DFT results

When unstrained LaNbO4 (monoclinic fergusonite, C2/c) is measured, the band gap is 4.35 eV (powder, UV-vis diffuse reflectance). According to LDA, LaNbO4 (P-4m2) (on the lattice of YNbO4) has a calculated energy band gap of 1.1 eV.
According to PBE, monoclinic ordered Sc₀.₂₅In₀.₇₅N (Cm) has a calculated energy band gap of 0.7 eV.
Measurements on unstrained GeTe (amorphous) find an optical gap of 0.52 eV (298 K, photon energy where absorption coefficient is 100 cm-1). At the AM05 level, beta-GeTe ((001)-plane biaxial strain: -1.5%) (remark: doubtful: the gap is so narrow that the bands may be crossed or inverted) shows a calculated energy band gap of 0.0 eV.
Experimentally, Ge0.875Sn0.125 (alloy, Fd-3m) has a band gap of 0.44 eV (film, 295 K, micro-photoluminescence peak of the direct band-edge emission). At the r²SCAN+rVV10 level, trigonal ordered Ge₀.₈₇₅Sn₀.₁₂₅ (P3m1) ((0001)-plane biaxial strain: +1%) shows a calculated energy band gap of 0.0 eV.